First-principles data

C16H12FeN8 (C2/c) | r2SCAN+rVV10 | net spin moment 0.0 μB per atom
LiGdCr2O8 (I-4m2) | r²SCAN | oxygen 2p occupation number per atom 4.7 | oxygen 2p band centre (filled states only, valence band top at zero) -2.07 eV
Sc2NiIn2Sn4 (Cmmm) | r²SCAN | scandium 3d occupation number per atom 1.9 | Sc 3d-band center vs. E_F (occupied states) -1.56 eV | nickel 3d occupation number per atom 8.9 | Ni 3d-band center vs. E_F (occupied states) -1.90 eV | indium 5s occupation number per atom 1.2 | In 5s-band center vs. E_F (occupied states) -5.68 eV
Ba5Si2As (I4/mcm) | r²SCAN | arsenic 4p occupation number per atom 4.9 | As 4p-band center vs. E_F (occupied states) -2.16 eV
MnAuSb (F-43m) | r²SCAN | mean Bader charge on manganese atoms 0.79 e | mean Bader charge on gold atoms -0.64 e | mean Bader charge on antimony atoms -0.15 e
Zr6NS (R32) | r²SCAN | bulk elastic modulus 125 GPa
Ca3Au2Sn2 (C2/m) | r²SCAN | density of states at the Fermi level with spin-orbit coupling 0.30 per eV per atom
LiGe (I41/amd) | r²SCAN | average volume per atom 16 Å³/atom; vs experimental value: LiGe (I41/a): volume 17.23 Å³/atom (293 K, diffraction)